First-principles data

Calculations on CaF2-type cobalt disilicide (at 5 GPa) with LDA yield a DOS within ~0.2 eV of EF of 0.324 states/eV per atom and a mean Fermi speed of 7.733 10⁵ m/s.
Calculations on W4Se7Te in P3m1 (+3% biaxial strain in the (0001) plane) with PBE+D3(BJ) yield a harmonic average of the effective mass of holes over crystal directions of 0.875 m₀, a ΔE vs. the undeformed cell of 23.68 meV per atom and an average in-plane stress (σxx + σyy)/2 (tensile > 0) of 5.982 GPa.
With MACE-MPA-0 (machine-learned potential), we obtain for CsCl-type ZrPt a mean atomic volume of 19.0 Å^3/atom. Experiment gives ZrPt (Pm-3m) a volume of 18.13 Å³/atom (diffraction).
Calculations on RuBiO₃ in R3c, No. 161 (+1.5% biaxial strain in the (0001) plane) with PBEsol yield a unit cell dimension a of 5.820 Å, a c-axis lattice parameter of 12.22 Å, a volumetric mass density of 9.951 g/cc, an average distance from each atom to its closest neighbor of 2.114 Å, a min. Ru–1NN distance of 2.046 Å and a maximum first-shell bond length around ruthenium of 2.068 Å.
Calculations on Hf3ZrO8 in P-1 with r2SCAN yield a ΔE vs. I4̄2m order of -0.138 meV per atom.
With vdW-DF-cx, we obtain for platinum digermanide in I4/mmm, No. 139 (remark: doubtful: it includes the strain energy of another functional's geometry) an energy per atom referenced to the Pnnm structure of 351.1 meV per atom.
Calculations on Hf2Ti2CN3 in Cm (-0.8% biaxial strain in the (001) plane) with PBEsol yield a DOS within ~0.2 eV of EF of 0.350 states/eV per atom.
Calculations on Ge₅Si₃ in P3m1, No. 156 (-3.6% uniaxial strain along [0001]) with LDA yield a theoretical VBM–CBM gap of 0.00 eV.
Calculations on titanium orthosilicate in Cmmm, No. 65 with PBE yield an effective mass of electrons of 0.81 m₀.
With SevenNet-l3i5 (machine-learned potential), we obtain for TaPb₂RuO₆ in Fm3̄m, No. 225 a Hill shear modulus of 70.33 GPa, a polycrystalline Young's modulus (Hill) of 186.3 GPa, a C11 of 323.2 GPa, a C12 of 104.3 GPa, a C44 of 51.91 GPa and a ν (Hill average) of 0.325.
Calculations on Ti₂LaKO₆ in Pmm2, No. 25 with PBE yield a heat of formation of -3.25 eV/atom.
Calculations on ZrSi₃CGe₃ in R3m, No. 160 with r2SCAN yield a mean atomic volume of 18.8 Å^3/atom.
Calculations on hexagonal close-packed silver (-2% biaxial strain in the (0001) plane) with r2SCAN yield a DOS within ~0.2 eV of EF of 0.271 states/eV per atom, a mean Fermi speed of 14.10 10⁵ m/s and an average in-plane stress (σxx + σyy)/2 (tensile > 0) of -3.710 GPa.
Calculations on Zr₄HfO₁₀ in I4/m, No. 87 (-0.75% biaxial strain in the (001) plane) with LDA yield a harmonic average of the effective mass of holes over crystal directions of 0.699 m₀.
Calculations on bismuth tungstate in Cmce, No. 64 with PBEsol (remark: doubtful) yield a harmonic average of the effective mass of holes over crystal directions of 1.887 m₀.
Calculations on copper gallium oxide in R3m, No. 160 (-1.5% biaxial strain in the (0001) plane) with PBEsol yield a unit cell dimension a of 3.198 Å, a c-axis lattice parameter of 15.91 Å, a volumetric mass density of 5.843 g/cc, an average distance from each atom to its closest neighbor of 1.891 Å, a min. Cu–1NN distance of 1.956 Å and a maximum first-shell bond length around copper of 1.956 Å. Measurements on unstrained CuGaO2 (R-3m) find a density of 6.034 g/cm³ (X-ray).
With PBEsol, we obtain for NiRu₃Si₄ in Pm, No. 6 (-2.4% biaxial strain in the (100) plane) a mean atomic volume of 12.6 Å^3/atom.
With r2SCAN+rVV10, we obtain for Pt₃SSe₅ in P3m1, No. 156 (-1.5% uniaxial strain along [11-20]) a DOS within ~0.2 eV of EF of 0.169 states/eV per atom.
With PBE, we obtain for Ga2ScB3N6 in P3m1 a mean atomic volume of 9.2 Å^3/atom.
With PBE, we obtain for RuZrBa₂O₆ in Fm3̄m, No. 225 (-3% biaxial strain in the (001) plane, other dimensions held) an average distance from each atom to its closest neighbor of 2.156 Å, a min. Ru–1NN distance of 1.962 Å and a maximum first-shell bond length around ruthenium of 2.018 Å.
With PBEsol, we obtain for Ga3AlO6 in Cm a min. O–1NN distance of 1.835 Å and a maximum first-shell bond length around oxygen of 2.067 Å.
With MACE-MPA-0 (machine-learned potential), we obtain for cesium dihydrogen arsenate in P2₁, No. 4 a lowest ω_opt(Γ) (< 0 if imaginary) of 23.02 cm-1.
Calculations on NbHfCo₄Si₄ in Cmmm, No. 65 with PBE yield a DOS within ~0.2 eV of EF of 0.498 states/eV per atom.
Calculations on Ni₄CoSi₁₀ in Immm, No. 71 (+1.2% biaxial strain in the (001) plane) with GFN1-xTB (tight binding) yield a ΔE vs. the undeformed cell of 1.857 meV per atom and an average in-plane stress (σxx + σyy)/2 (tensile > 0) of 1.438 GPa.
With PBEsol, we obtain for NbCrN2 in P4/mmm (+1.5% uniaxial strain along [100]) a DOS within ~0.2 eV of EF of 0.465 states/eV per atom, a mean Fermi speed of 5.821 10⁵ m/s, a spin polarisation of the electronic states near the Fermi level of 5.01 %, a maximum site-projected spin moment of 2.397 μ_B and a stress along the uniaxial loading direction (positive for tension) of 5.857 GPa.
Calculations on Ti2PtZn in P4/mmm with SCAN yield a DOS within ~0.2 eV of EF of 0.898 states/eV per atom and a mean Fermi speed of 3.145 10⁵ m/s.
Calculations on TiKPBr₂ in P6̄m2, No. 187 with PET-MAD-S 1.6 (machine-learned potential) yield a C44 of 23.77 GPa and a ν (Hill average) of 0.359.
Calculations on cubic BaTiO3 in Pm-3m (+3% biaxial strain in the (001) plane, other dimensions held) with PBE yield a theoretical lowest direct bandgap of 1.772 eV. As measured, unstrained BaTiO3 (Pm-3m) has a band gap of 3.41 eV (thermal gap from high-temperature equilibrium conductivity (above 600 C), conductivity minimum vs PO2).
With LAK, we obtain for γ-SnF2 in P41212 (+1% biaxial strain in the (001) plane) a mean atomic volume of 18.2 Å^3/atom. Experimentally, unstrained SnF2 (P212121) has a volume of 18.11 Å³/atom (diffraction).
Calculations on Co₄Mn₂GeSb in R3̄m, No. 166 (-1% biaxial strain in the (0001) plane) with LDA yield a net magnetic moment μ of 1.26 Bohr magnetons per atom.
Calculations on Hg₂SeS in P4̄m2, No. 115 with PET-MAD-S 1.6+D3(BJ) (machine-learned potential) yield a mean atomic volume of 27.5 Å^3/atom.
Calculations on beta-PdBi₂ with PBE+D3(BJ) yield a DOS within ~0.2 eV of EF of 0.395 states/eV per atom and a mean Fermi speed of 9.041 10⁵ m/s.